ordered Mg0.2Cd0.8Se [I-4m2], +1% [110] uniaxial strain
functional: vdW-DF-cx
calculated smallest direct gap: 0.935 eV

Ni3CuIn2 [P-6m2]
functional: MACE-MPA-0 (machine-learned potential)
volume: 14.4 Å³/atom

Ga3Al3PAs5 [P3m1], in the unit cell of In3Al3PAs5
functional: PBEsol
electron effective mass: 0.04 m_e

V4MoCAs4 [P3m1]
functional: PET-OMat-S (machine-learned potential)
volume: 14.1 Å³/atom

fluorite-type CoSi2 [Fm-3m], +3% shear strain between [001] and [110]
functional: PET-MAD-S 1.6 (machine-learned potential)
lowest optical phonon at the zone centre (negative if imaginary): 297.3 cm⁻¹

ScPtCu4 [F-43m]
functional: LDA
density of states within about 0.2 eV of the Fermi level: 0.667 states/eV per atom

Hg4S2SeTe [P3m1], -3% biaxial strain in the (11-20) plane
functional: PBE
lattice constant a: 4.345 Å
lattice constant c: 28.06 Å
density: 7.530 g/cm³
mean distance to the nearest neighbour: 2.620 Å
shortest distance from S to its first shell of neighbours: 2.556 Å
longest distance from S to its first shell of neighbours: 2.675 Å

monoclinic dicopper tin trisulfide, -1.6% (100) biaxial strain
functional: PBEsol
volume: 19.2 Å³/atom
experiment: unstrained Cu2SnS3 (Cc): volume = 20.06 Å³/atom (293 K, diffraction)